Formula & Symmetry & Case & experiment & Method & Result \\
\hline
Cd1 Mg1 S3 Se1 Zn2 & Cm & - & - & HSE06 & mean distance from Cd to its 4 nearest neighbours 2.553 Å; mean distance from Mg to its 4 nearest neighbours 2.476 Å \\
Cl4 Fr2 I2 Mn1 & I4/mmm & +1% (001) biaxial strain, out-of-plane dimension fixed & - & r2SCAN+rVV10 & largest spin moment on one atom 3.496 μB; energy relative to the unstrained cell 0.917 meV/atom; mean in-plane stress, positive in tension 0.430 GPa \\
Au4AgSn3 & Pmm2 & +2% uniaxial strain along [001], other dimensions held & - & r²SCAN & lowest optical phonon at the zone centre (negative if imaginary) 28.09 cm⁻¹ \\
Co2C & Pnnm & -2.4% uniaxial strain along [100] & Co2C (Pnnm): a = 4.447, b = 4.371, c = 2.897 Å (X-ray powder diffraction, on the paper's own axes); unstrained Co2C (Pnnm): density = 7.76 g/cm³ & r²SCAN & lattice constant a 4.215 Å; lattice constant b 4.370 Å; lattice constant c 2.870 Å; density 8.159 g/cm³; mean distance to the nearest neighbour 1.872 Å; shortest distance from C to its first shell of neighbours 1.872 Å \\
YSbO3 & R3m & - & - & vdW-DF-C09 & energy of formation -2.52 eV/atom \\
ordered Hf0.5Zr1.5Ni & P4mm & - & - & HSE06 & bulk modulus 128 GPa \\
B20 PtAl & P213 & -0.8% biaxial strain in the (111) plane & - & PBEsol+SOC & density of states within about 0.2 eV of the Fermi level 0.207 states/eV per atom \\
SrNi2Si2N & I4/mmm & - & - & r2SCAN-L & volume 14.6 Å³/atom \\